MACE-MPA-0 (machine-learned potential) predicts that hexagonal In2Ni3Au (P-6m2) (remark: without LO-TO splitting) has a maximum zone-center phonon frequency (no LO-TO splitting) of 208 cm-1.

MACE-MPA-0 (machine-learned potential) gives rhombohedral Sn2AlCuO6 (R3) an elastic constant C44 of 54.47 GPa, a ν_VRH of 0.327, an isotropic aggregate VP of 6.362 km/s, a speed of sound (shear waves, polycrystal) of 3.226 km/s and a θD from elastic constants of 479.6 K.

GGA-PBEsol gives a sheet of GaTe (+2% uniaxial strain in its plane, at right angles to a shortest lattice vector) a CBM depth below vacuum of 3.9 eV.

rev-vdW-DF2 predicts that rhombohedral PtTe (R-3m) (-2.4% biaxial strain parallel to (10-10)) has a density of states within about 0.2 eV of the Fermi energy of 0.487 states/eV per atom, a mean magnitude of the group velocity on the Fermi surface of 7.999 10⁵ m/s, an E_strained − E_unstrained of 7.767 meV atom⁻¹ and an average of the two in-plane principal stresses (tension taken as positive) of -2.221 GPa.

PBE+D3(BJ) predicts that Mo4S5Se3 (Cm) (-1.2% biaxial strain in the (100) plane) (remark: doubtful) has an electron effective mass m* of 0.51 m_0.

PBE+D3(BJ) gives tetragonal SnCdO2 (P4/nmm) a theoretical Eg of 1.0 eV.

GGA-PBE predicts that monoclinic AlGa5In2N8 (Cm) (+1.5% biaxial strain parallel to (100)) has a mean atomic volume of 13 Å3/atom.

PBE+D3(BJ) predicts that monoclinic TaHfSe4 (P2/m) has an average Ta-site bond length (6 nearest neighbors) of 2.608 Å.

rev-vdW-DF2 predicts that monoclinic NiAsSe3 (C2/m) (-3.6% biaxial strain parallel to (001)) has a density of states within about 0.2 eV of the Fermi energy of 0.614 states/eV per atom, an E_strained − E_unstrained of 13.70 meV atom⁻¹ and an average of the two in-plane principal stresses (tension taken as positive) of -3.213 GPa.

r²SCAN predicts that trigonal PbTiCSn (P3m1) has a density of states within about 0.4 eV of the Fermi energy of 0.521 states/eV per atom.

GGA-PBE predicts that a sheet of GeS (on the lattice of GeSe) has a CBM depth below vacuum of 3.5 eV.

PET-MAD-S 1.6 (machine-learned potential) gives cubic MoHfPbO6 (F-43m) (constrained to the BaHfMoO6 lattice) (remark: without LO-TO splitting) a maximum zone-center phonon frequency (no LO-TO splitting) of 884 cm-1.

r²SCAN predicts that marcasite-type RuSb2 has a mean atomic volume of 21 Å3/atom. As measured, it has a volume of 21.05 Å³/atom (diffraction).

GGA-PBE gives tetragonal BeCd2SSe2 (I-4m2) (remark: doubtful) a static εr of 11.

GGA-PBEsol predicts that rhombohedral BiS3 (R3m) has a theoretical Eg of 0.0 eV.

CHGNet 0.3.0 (machine-learned potential) gives orthorhombic TaScO4 (Cmc21) a lowest q = 0 optical phonon frequency ν_opt (minus sign if imaginary) of -73.33 cm-1.

GGA-PBEsol gives Ga3AlPBi3 (Cm) a density of states within about 0.2 eV of the Fermi energy of 0.091 states/eV per atom.

MACE-MPA-0 (machine-learned potential) gives IrCuAl (P3m1) an incompressibility of 170 GPa.

r²SCAN gives cubic CuCo (Pm-3m) a magnetic moment of 0.9 μB/atom.

GGA-PBEsol predicts that cubic HfSr2GeO6 (Fm-3m) has an electron effective mass m* of 0.37 m_0.

GGA-PBEsol gives hexagonal ZnAg (P-6m2) an isotropic aggregate VP of 4.090 km/s, a speed of sound (shear waves, polycrystal) of 1.951 km/s and a θD from elastic constants of 262.6 K. In the lab, ZnAg (Pm-3m) shows a Debye temperature of 217.1 K (polycrystal, calorimetric, adiabatic calorimetry).

GW (G₀W₀@PBEsol) gives tetragonal HfZrO4 (P-4m2) (+1% biaxial strain parallel to (001)) a theoretical lowest direct band-gap energy E_dir of 5.872 eV.

r²SCAN gives cubic MgO (F-43m) an enthalpy of formation of -2.8 eV per atom. In the lab, MgO (Fm-3m) shows a formation enthalpy of -601.23 kJ/mol, or -3.1157 eV/atom (298 K, combustion calorimetry).

SevenNet-l3i5 (machine-learned potential) predicts that tetragonal CuCdO2 (P-4m2) has an elastic constant C44 of 14.24 GPa, a ν_VRH of 0.351, an isotropic aggregate VP of 4.103 km/s, a speed of sound (shear waves, polycrystal) of 1.964 km/s and a θD from elastic constants of 285.1 K.